crystal & space group & system & theory & remark & result & observed \\
\hline
RhAl$_{3}$ & P6$_{3}$/mmc & - & r²SCAN & - & calculated density 5.028 g/cm3; average distance from each atom to its closest neighbor 2.502 Å; a-axis length 4.256 Å; lattice parameter c 7.743 Å; mean distance d$_{avg}$ of the 11 nearest atoms from the Rh site 2.656 Å & - \\
Zr$_{2}$Sn$_{2}$PtS$_{10}$ & P-3m1 & - & DFT-LDA & doubtful: it includes the strain energy of another functional's geometry & formation enthalpy -0.98 eV atom⁻¹ & - \\
ScSnTe & P4/nmm & P = 2 GPa & r²SCAN & - & lowest zone-centre optic mode frequency (negative when imaginary) 43.81 cm⁻¹ & - \\
YBaCuFeO$_{5}$ & P4mm & uniaxially strained by -1% along [001] & PET-OMat-S (machine-learned potential) & not the ground state; without LO-TO splitting & top zone-centre optical mode 602 cm⁻¹ & unstrained YBaCuFeO5 (alloy, P4/mmm): highest zone-centre phonon = 675 cm⁻¹ (300 K, Raman) \\